Calculated properties

A sheet of AsSeCl (P21/m) (1 layer) was studied in rev-vdW-DF2, where its formation energy equals -0.38 eV per atom.
Within DFT (LDA), Cu$_3$AsSe$_4$ (Pmn2$_1$, No. 31) (remark: doubtful: it includes the strain energy of another functional's geometry) is found to have a formation energy of -0.11 eV per atom. In experiments on Cu3AsSe4 (I-42m), the formation enthalpy is -146.3 kJ/mol (powder, 298 K, EMF).
Na$_9$Ag$_3$Sb$_4$O$_{16}$ (P2, No. 3) was studied in SevenNet-0 (machine-learned potential), where its formation energy equals -1.44 eV per atom.
Y$_2$GeCl$_2$ (R$\bar{3}$m, No. 166) was studied in rVV10, where its formation energy equals -1.76 eV per atom.
Within DFT-HSE06, CoVS$_3$ (P2$_1$/m, No. 11) (remark: doubtful: it includes the strain energy of another functional's geometry) is found to have a formation energy of -0.79 eV per atom.
Within r2SCAN+rVV10, ScNbSi (P4/nmm) (remark: doubtful: it includes the strain energy of another functional's geometry) is found to have a formation energy of -0.69 eV per atom.
V$_8$Au$_2$AlSiB$_4$ (Imm2, No. 44) was studied in r2SCAN+D3(BJ), where its formation energy equals -0.34 eV per atom.
Within optPBE-vdW, Pd$_5$Cu$_2$Sb (I4/mmm, No. 139) (remark: doubtful: it includes the strain energy of another functional's geometry) is found to have a formation energy of -0.23 eV per atom.
La$_2$NiSn$_4$ (Amm2, No. 38) was studied in MACE-MPA-0 (machine-learned potential), where its formation energy equals -0.68 eV per atom.
PtTeSe$_4$ (P$\bar{1}$, No. 2) was studied in PET-OMat-S+D3(BJ) (machine-learned potential), where its formation energy equals -0.16 eV per atom.
K2Sr2Ge2O7 (P-3) was studied in DFT-r2SCAN, where its formation energy equals -2.19 eV per atom.
Mn$_2$ZrGe$_2$ (I4/mmm, No. 139) was studied in DFT-r2SCAN, where its formation energy equals -0.44 eV per atom.